Crystal	Space group	lab value	Method	Volume per atom [Å³/atom]
Ti6O	Cmmm, orthorhombic	Ti6O (P-31m): volume 15.43 Å³/atom (diffraction)	SevenNet-l3i5 (machine-learned potential)	15.4
GaSc2YC	P4/mmm, tetragonal	-	DFT-PBEsol	19.0
wurtz-stannite HgAg2GeS4	-	-	DFT-HSE06	23.3
AlCu2Ni	I-4m2, tetragonal	-	r²SCAN+rVV10	11.5
Ni2PtRu	P4/mmm, tetragonal	-	PET-OMat-S (machine-learned potential)	12.8
BiInO3	Pnma	volume 13.99 Å³/atom (diffraction)	DFT-PBEsol	13.6
HgCd2S3	Cmc2_1, orthorhombic	-	DFT-PBEsol	24.9
GaZn3Pd2Ir4Fe2Ti4	Fmm2, orthorhombic	-	DFT-r2SCAN	13.7
SnAg12GeS2O16	I-4m2, tetragonal	-	DFT-r2SCAN	14.2
Zn2Mg6SeS5Te2	Fmm2, orthorhombic	-	DFT-HSE06	24.7
In2Zn2S5	R3m, rhombohedral	volume 22.00 Å³/atom (diffraction)	PBEsol+D3(BJ)	20.9
GaPd2Mn	I4/mmm, tetragonal	-	MACE-MPA-0 (machine-learned potential)	14.9
Pt12SiGe3	P-42m, tetragonal	-	DFT-HSE06	15.0
GaRh3	Pmmn, orthorhombic	-	DFT-r2SCAN	13.8
Li12As2BiP	Imm2, orthorhombic	-	DFT (LDA)	16.0
Rh5La2B4	Fmmm, orthorhombic	volume 14.17 Å³/atom (diffraction)	DFT-PBEsol	13.9
Al4SeS5	Cm, monoclinic	-	HSE06+D3(BJ)	19.2
RaFAt	P4/nmm, tetragonal	-	DFT-r2SCAN	33.1
AgYCaSrSe4	P2/m, monoclinic	-	MS-PBEl	27.0
Sn4NiIr	P4/mmm, tetragonal	-	MACE-MPA-0 (machine-learned potential)	21.3
Al4RhIr2Ca	R-3m, rhombohedral	-	DFT-PBEsol	16.4
AlGa2Ta	I4/mmm, tetragonal	-	DFT-PBEsol	15.3
LaCoSnN	P4/nmm	-	DFT-PBEsol	17.6
VSn2Se6	R-3	-	rev-vdW-DF2	23.9